First-principles data

Task: estimate the HSEsol result for Sr₂CaMgCl₈ (Pmmm, No. 47).
Answer: computed energy gap 5.8 eV

Q: What does HISS give for β-NiZn (Pm-3m)?
A: The computed energy gap is 0.0 eV.

Task: estimate the HISS result for WCoNi2Ge2 (P4mm).
Answer: computed energy gap 0.0 eV

Task: estimate the PBEsol+DMFT result for PdNi₅Te₆Se₂ (R3m, No. 160) (at 1.5 GPa).
Answer: computed energy gap 0.0 eV

Q: What does r2SCAN give for V₂TiReS₈ (Pmm2, No. 25) (Pmm2 order with 57% unlike pairs)?
A: The computed energy gap is 0.0 eV.

Q: What does PBEsol give for ordered In₀.₅Ga₀.₅S₀.₅Se₀.₅ (Pmn2₁, No. 31) (+1% biaxial strain in the (001) plane) (remark: doubtful: it relaxed to a cell whose proportions differ from the given one's by over 8%)?
A: The computed energy gap is 1.0 eV.

Task: estimate the HSE06+D3 result for C₄F₆ (R3̄m, No. 166) (at 1.5 GPa).
Answer: computed energy gap 7.6 eV

Task: estimate the PBEsol result for IrRhCoCu (P3m1) (spins tetrahedral).
Answer: computed energy gap 0.0 eV

Q: What does MGGAC give for TaW4MoN6 (P-6m2)?
A: The computed energy gap is 0.0 eV.

Q: What does HISS+SOC give for C₈H₂₁NO₄Te (P1̄, No. 2)?
A: The computed energy gap is 5.6 eV.

Task: estimate the PBEsol result for Be₂Zn₅S₇ (R3m, No. 160) (+3% biaxial strain in the (0001) plane, other dimensions held).
Answer: computed energy gap 2.3 eV

Q: What does mBEEF give for Ti₂Pt₃S₄Se₆ (P3m1, No. 156) (remark: doubtful: so small a gap may close between the k-points)?
A: The computed energy gap is 0.0 eV.

Q: What does HSE06 give for GaAl2B2P4N (Imm2)?
A: The computed energy gap is 1.1 eV.

Task: estimate the HSE06 result for ordered MgCd₀.₂₅Hg₀.₇₅LaIn (P4̄3m, No. 215) (on the lattice of Mg4La4Zn3CdIn4).
Answer: computed energy gap 0.0 eV

Task: estimate the SCAN result for wolframite-type ScTaO4 (P2/c).
Answer: computed energy gap 4.6 eV

Task: estimate the r²SCAN0 result for Sn₃SeTe₂ (P3̄m1, No. 164) (P-3m1 order with 33% unlike pairs) (remark: doubtful).
Answer: computed energy gap 0.2 eV

Task: estimate the HSE06 result for Sn2Ge2SSe3 (I4/mmm) (at 4 GPa).
Answer: computed energy gap 0.0 eV

Task: estimate the PBEsol result for YTiGe (I4/mmm, No. 139).
Answer: computed energy gap 0.0 eV

Q: What does PBEsol+D3(BJ) give for NOCl (Pnma, No. 62)?
A: The computed energy gap is 1.5 eV.

Task: estimate the r²SCAN-L result for Mg3Y3PtAgAl (P-6).
Answer: computed energy gap 0.0 eV

Q: What does HSE06 give for Hf₃Zr₃GeSi₂ (P6̄2m, No. 189)?
A: The computed energy gap is 0.0 eV.

Q: What does MN15 give for ordered BeSiP₁.₅As₀.₅ (Fmm2, No. 42) (P1 order with 67% unlike pairs)?
A: The computed energy gap is 3.0 eV.

Task: estimate the HSE06+D3 result for C₁₈H₁₀Cl₂O₂S₂ (P1̄, No. 2).
Answer: computed energy gap 2.1 eV
In the lab, it shows an optical gap of 2.08 eV (295 K, optical spectroscopy).

Q: What does r²SCAN-L give for Mn₃GaVSe₈ (R3m, No. 160) (remark: doubtful)?
A: The computed energy gap is 0.0 eV.